Formula; Symmetry; System; Method; Remark; Result; measured
Ti5Sn; -; (100) film, about 8 Å thick, with Nb for the outermost Ti; HISS; -; WF 4.64 eV; -
Cu6Zn5Al intermetallic; Cmmm; (010) slab, t_film = 12.6 Å; r2SCAN+rVV10; -; surface formation energy 1.62 J/m2; -
Y8As4PSe3; R-3m; neutral As vacancy (V(As)) (site 2 of 2), 32-atom host supercell, chemical potentials taken from the elemental phases; LDA; doubtful: it includes the strain energy of another functional's geometry; formation energy 4.26 eV; -
Sr2Ga3 intermetallic; Fdd2; Ge on the Ga site (Ge(Ga)) (10-fold site), 1-in-18 replacement; r2SCAN; -; "unit-cell parameter a 10.51 Å; b lattice parameter 15.74 Å; length of lattice vector c 6.321 Å; average distance from the dopant site to its 10 nearest neighbors 3.136 Å; volumetric strain based on volume per atom -0.227 %"; -
Pb4SnS3Se2; Imm2; Ag substituting for Pb (site 4 of 4), 1 in 12; MS1; -; "computed max. energy gap near EF 0.403 eV; computed E_LUMO − E_HOMO 0.000 eV"; -
potassium sodium mercury arsenide (K2Na2HgAs2); R-3m; (11-20) slab, t_film = 5.3 Å; PBEsol; -; electron affinity 2.15 eV; -
magnesium molybdenum oxide (Mg2Mo3O8); P63mc; La on the Mo site (La(Mo)), 1-in-6 replacement; PBEsol; doubtful: the cells may differ in a second way, such as a distortion that only some of them made, so their differences needn't come from the stated change; density of states N(E) averaged over approximately EF ± 0.4 eV 0.226 states/eV per atom; -
barium zirconium phosphide (BaZrP2); R-3m; -; TM; -; "density of states N(E) averaged over approximately EF ± 0.2 eV 0.179 states/eV per atom; mean carrier speed at the Fermi energy 4.972 10⁵ m/s"; -
MoTaCN; P3m1; neutral N self-interstitial (N(i)), 32-atom supercell; MS2; -; density of states N(E) averaged over approximately EF ± 0.4 eV 0.312 states/eV per atom; -
Pb4Ru2CaSrO12; P-1; -; HSE06; -; magnetization M 0.20 Bohr magnetons per atom; -
fergusonite NbLaO4; -; Ir on the Nb site (Ir(Nb)), 1-in-4 replacement; r2SCAN; doubtful; computed max. energy gap near EF 0.969 eV; NbLaO4 (C2/c): optical gap 4.35 eV (from a fit that allows for excitons, at an unstated temperature, by diffuse reflectance, on a powder)
NiAs-type TiSe; P63/mmc; Sb on the Ti site (Sb(Ti)), 1-in-18 replacement; PBEsol; -; density of states N(E) averaged over approximately EF ± 0.4 eV 0.675 states/eV per atom; -
LaOH; F-43m; neutral Li at an interstitial site (Li(i)), 24-atom supercell; r2SCAN; -; greatest distance moved by any host atom 0.330 Å; -
AgZn2AlS4; I-42m; -; PBEsol; -; "elastic stiffness coefficient c33 99.23 GPa; elastic stiffness coefficient c44 37.98 GPa; Voigt-Reuss-Hill Poisson ratio ν_VRH 0.339; longitudinal sound speed in the polycrystalline material 5.282 km/s; isotropic aggregate VS 2.608 km/s; θD^el 321.4 K"; -
Co5Pt3Ni6; P3m1; -; r2SCAN; -; "density of states N(E) averaged over approximately EF ± 0.4 eV 0.999 states/eV per atom; degree of spin polarisation around EF -69.91 %; highest spin moment of any atom 2.082 μ_B"; -
(100) Sr2O5I surface; C2; t_film = 9.1 Å; PBEsol; -; surface formation energy 0.93 J/m2; -
cesium potassium chloride (CsK2Cl3); Immm; (010) slab, t_film = 6.6 Å; r2SCAN+SOC; doubtful: it includes the strain energy of another functional's geometry; surface formation energy 0.11 J/m2; -
Ba2GaSn6 intermetallic; Fm-3m; -; HSE06; doubtful; density of states N(E) averaged over approximately EF ± 0.2 eV 0.336 states/eV per atom; -
In5P4As; I-4; -; HLE16; doubtful; "direction-averaged optical dielectric constant 9.146; n∞ (orientational average) 3.024"; -
CsNaTe; P4/nmm; (100) surface, 5.2 Å film; HISS; -; VBM depth below vacuum 3.54 eV; -
barium iron selenide (BaFe2Se4); I4/m; (101) slab, t_film = 12.9 Å; TASK; "not the ground state; doubtful"; density of states N(E) averaged over approximately EF ± 0.2 eV 0.682 states/eV per atom; -
1T-CrTe2; -; neutral Cr vacancy (V(Cr)), Cr-rich limit, 27-atom supercell; rev-vdW-DF2; -; formation energy 1.61 eV; -
hafnium silicide (Hf2Si); I4/mcm; Au on the Si site (Au(Si)), 1-in-8 replacement; HSE06; -; substitutional energy 2.09 eV; -
GdSI; -; two-dimensional (2D) nanosheet; HSE06; -; VBM depth below vacuum 7.20 eV; -
chromium tantalum niobium carbide (Cr2TaNbC4); R-3m; Zr on the Nb site (Zr(Nb)), 1-in-4 replacement; r2SCAN; doubtful: the cells may differ in a second way, such as a distortion that only some of them made, so their differences needn't come from the stated change; total spin magnetic moment of the cell 16.82 μ_B; -
barium palladium silver antimonide (Ba2PdAg3Sb4); P-4m2; Cd on the Ag site (Cd(Ag)) (4-fold site), 1-in-12 replacement; r2SCAN; -; density of states N(E) averaged over approximately EF ± 0.4 eV 0.395 states/eV per atom; -
Mo2C; Pnnm; (010) surface, 10.4 Å film; optB88-vdW; -; computed E_gap 0.00 eV; bulk Mo2C (hexagonal, L'3 type, P63/mmc): band gap 0 eV (a metal, no gap)
Mo5RuIrAl intermetallic; Pmm2; -; r2SCAN-L; -; density of states N(E) averaged over approximately EF ± 0.4 eV 0.637 states/eV per atom; -
Mn2IrAl; F-43m; (110) surface, 8.3 Å film; SCAN+rVV10; -; "density of states N(E) averaged over approximately EF ± 0.2 eV 0.485 states/eV per atom; degree of spin polarisation around EF 1.00 %; highest spin moment of any atom 4.128 μ_B"; -
WAl12 intermetallic; Im-3; La on the W site (La(W)), 1-in-4 replacement; PET-OMat-S (machine-learned potential); -; substitutional energy 3.62 eV; -
Al3InP2Sb2; Cmm2; Ge on the Sb site (Ge(Sb)), 1-in-8 replacement; r2SCAN; -; "computed max. energy gap near EF 0.573 eV; computed E_LUMO − E_HOMO 0.000 eV"; -
strontium titanium oxide (SrTiO3); R-3; (10-11) slab, t_film = 17.8 Å; rigid-ion Morse (force field); -; surface formation energy 1.03 J/m2; -